DFT results

[r²SCAN] InMg (I41/amd): atomic volume = 23.0 Å³/atom; vs expt.: InMg (P4/mmm): volume 23.03 Å³/atom (diffraction)
[r²SCAN] CoAgSe2 (R3m): atomic volume = 19.0 Å³/atom
[r²SCAN] Cs2HgF6 (P63mc): atomic volume = 20.2 Å³/atom
[r²SCAN] Ga2InPd2Sr (P-3m1): atomic volume = 20.9 Å³/atom
[r²SCAN+U] NpNa2Br6 (P42/mnm): atomic volume = 33.7 Å³/atom
[r²SCAN] CaPdAu11 (C2/m): atomic volume = 18.9 Å³/atom
[r²SCAN+U] AgFe3C4O12 (R32): atomic volume = 10.4 Å³/atom
[r²SCAN+rVV10] ZnLiRbCl4 (P21/m): atomic volume = 24.6 Å³/atom
[r²SCAN+rVV10] AgSr2N (R-3m): atomic volume = 24.5 Å³/atom
[r²SCAN] MnTi2 (I4/mcm): atomic volume = 16.3 Å³/atom
[r²SCAN] Gd2AlGe6 (C2/m): atomic volume = 20.4 Å³/atom
[r²SCAN] Sn2CuRhLa (P4/nmm): atomic volume = 21.5 Å³/atom
[r²SCAN] NbMo3 (Fm-3m): atomic volume = 16.1 Å³/atom
[r²SCAN] Pt2La3Ge3 (Cmcm): atomic volume = 24.0 Å³/atom
[r²SCAN+rVV10] RbSbH2Br8 (P-1): atomic volume = 31.6 Å³/atom
[r²SCAN] RbNa2PuF6 (R3): atomic volume = 16.6 Å³/atom
[r²SCAN] PdFe4Hf5 (P4/mmm): atomic volume = 16.1 Å³/atom
[r²SCAN] Ac2MgTiS6 (C2/m): atomic volume = 22.6 Å³/atom
[r²SCAN] InRuLa2 (Cmcm): atomic volume = 28.9 Å³/atom
[r²SCAN] MgRb3Cs3F8 (R-3m): atomic volume = 23.8 Å³/atom
[r²SCAN] AlTaRh2 (I4/mmm): atomic volume = 14.7 Å³/atom
[r²SCAN+rVV10] AlS (C2/m): atomic volume = 22.0 Å³/atom
[r²SCAN] Sn2AgY (P4/mmm): atomic volume = 23.5 Å³/atom
[r²SCAN] AlCo3 (Pmmn): atomic volume = 11.3 Å³/atom